With MACE-MPA-0 (machine-learned potential), we obtain for Sc₂TiZnC (P4/mmm) a Voigt–Reuss–Hill shear modulus of 60.42 GPa, a polycrystalline Young's modulus (Hill) of 148.9 GPa, a c11 of 171.0 GPa, a c12 of 35.17 GPa, a c13 of 53.86 GPa and a c33 of 216.0 GPa.
With PET-OMAD-S (machine-learned potential), we obtain for BeHg₄S₄Te (R3m) (remark: without LO-TO splitting) a highest optical phonon frequency at Γ of 591 cm^-1.
Calculations on MgVI₄ (R3̄m) with r2SCAN+rVV10 yield a computed band gap of 2.04 eV.
With GW (G₀W₀@PBE), we obtain for ScAuO2 (P63/mmc) a computed band gap of 2.84 eV.
With DFT-HSE06, we obtain for Ag₂HgSiSTe₃ (Cm) a heat of formation of -0.26 eV/atom.
With MACE-MPA-0 (machine-learned potential), we obtain for LiMg₂AlO₄ (I4̄2m) a B0 of 102 GPa.
With DFT-PBEsol, we obtain for CuAl₂AsS₂ (I4̄m2) a harmonic average of the effective mass of holes over crystal directions of 0.449 m₀, a Voigt–Reuss–Hill shear modulus of 35.74 GPa, a polycrystalline Young's modulus (Hill) of 93.70 GPa, a c11 of 146.7 GPa and a c12 of 38.37 GPa.
With DFT-r2SCAN, we obtain for BiInO₃ (Pna2₁) a unit-cell parameter a of 5.965 Å, a unit-cell edge length b of 5.625 Å, a cell length c of 8.434 Å, a crystal density of 8.727 g/cm3 and an average nearest-neighbor distance ⟨dNN⟩ of 2.157 Å. Experimentally, it has a = 5.955, b = 5.602, c = 8.386 Å (diffraction, on the paper's own axes).
Calculations on BaSrTe₂ (R3m) with AK13 yield a harmonic average of the effective mass of holes over crystal directions of 0.606 m₀.
Calculations on chalcopyrite AgAlSe2 (I-42d) with DFT-r2SCAN yield a mean clamped-ion dielectric constant of 6.099 and a mean long-wavelength refractive index of 2.470. Experimentally, it has a refractive index of 2.47 (chalcopyrite).
With DFT-r2SCAN, we obtain for CaCdHf₂O₆ (Imm2) a crystal density of 7.886 g/cm3, an average nearest-neighbor distance ⟨dNN⟩ of 2.109 Å, a unit-cell parameter a of 5.752 Å, a unit-cell edge length b of 7.946 Å, a cell length c of 5.578 Å and an average distance from the Cd site to its 5 nearest neighbors of 2.348 Å.
With r2SCAN+rVV10, we obtain for V2AlC (R3m) a heat of formation of -0.60 eV/atom. Experiment gives V2AlC (P63/mmc) a formation enthalpy of -188.3 kJ/mol (298 K, from measured equilibrium temperature).